Benchmark for C5H8FNO2 (P212121)

Volume: calculated: r2SCAN+rVV10 7.9 Å³/atom | measured: 8.17 Å³/atom (100 K, diffraction)